Simulation summary

| crystal | symmetry | system | experiment | functional | volume [Å³/atom] |
|---|---|---|---|---|---|
| CrCaB₂O₅ | P-1, No. 2 | - | - | r²SCAN+U+rVV10 | 11 |
| CsNaLi2(N3)4 | C2/m | - | - | r2SCAN meta-GGA | 15 |
| NaSr2OsO6 | P21/c | - | - | r2SCAN meta-GGA | 13 |
| Na4Pd9Sn3 | Pm-3m | - | - | r2SCAN meta-GGA | 17 |
| Bi₂Au₃K₃ | P6₃mc, No. 186 | - | - | r²SCAN+rVV10 | 35 |
| Bi₃La₅ | P6₃/mcm, No. 193 | - | - | r2SCAN meta-GGA | 35 |
| NaTl3Cl4 | I-43m | - | - | r²SCAN+rVV10 | 27 |
| galena (PbS) | Fm-3m | - | volume 25.86 Å³/atom (120 K, diffraction) | DFT (PBE) | 27 |
| Pd2S3Cl | C2/m | - | - | r²SCAN+rVV10 | 20 |
| yttrium manganite | P2₁/c, No. 14 | - | YMnO3 (P63cm): volume 12.49 Å³/atom (diffraction) | r²SCAN+U+rVV10 | 11 |
| TaBiRa₂O₆ | P4/mmm, No. 123 | - | - | HSE06 hybrid DFT | 16 |
| TiW2 | I4/mmm | - | - | r2SCAN meta-GGA | 16 |
| Ba₃H₄Cl | P-31m, No. 162 | - | - | r²SCAN+rVV10 | 23 |
| NiAsP | Pmn2₁, No. 31 | - | - | r2SCAN meta-GGA | 15 |
| InRuMnCr | F-43m, No. 216 | - | - | r2SCAN meta-GGA | 16 |
| Ga₂ZnSc₅ | R-3m, No. 166 | - | - | r2SCAN meta-GGA | 20 |
| Hg₂RbF₆ | P4/m, No. 83 | - | - | r2SCAN meta-GGA | 19 |
| Rb3TiS3Br | P63 | - | - | r²SCAN+rVV10 | 31 |
| PdSc6I10 | P-1 | - | - | r²SCAN+rVV10 | 32 |
| BaBeB2O5 | P21 | - | - | r2SCAN meta-GGA | 11 |
| Nb₄Ti | I4/mmm, No. 139 | - | - | DFT (PBE) | 18 |
| Ti₆O | C2/m, No. 12 | - | Ti6O (P-31m): volume 15.43 Å³/atom (diffraction) | DFT (PBE) | 15 |
| Co₂Rb₂O₅ | C2/c, No. 15 | - | - | r²SCAN+U | 17 |
| octasulfur monoxide | Pca2₁, No. 29 | - | volume 23.66 Å³/atom (diffraction) | rev-vdW-DF2 | 23 |
| Mo₂CrKO₈ | P-3m1, No. 164 | - | - | r2SCAN meta-GGA | 16 |
| Hg₄AgO₄F | C2/c, No. 15 | - | - | r2SCAN meta-GGA | 16 |
| SnBa₂B₂S₆ | P-3, No. 147 | - | - | r2SCAN meta-GGA | 25 |
| ThTi2Ge2C | P4/mmm | - | - | r2SCAN meta-GGA | 17 |
| InScCa₂Se₅ | P-3m1, No. 164 | - | - | r2SCAN meta-GGA | 27 |
| KCs₂I₃ | C2/m, No. 12 | - | - | HSEsol | 52 |
| V₂SiB₂ | Pmmn, No. 59 | no spin | - | DFT (PBE) | 10 |
| Rb₂LaN₃Te₂ | P-3m1, No. 164 | - | - | r²SCAN+rVV10 | 32 |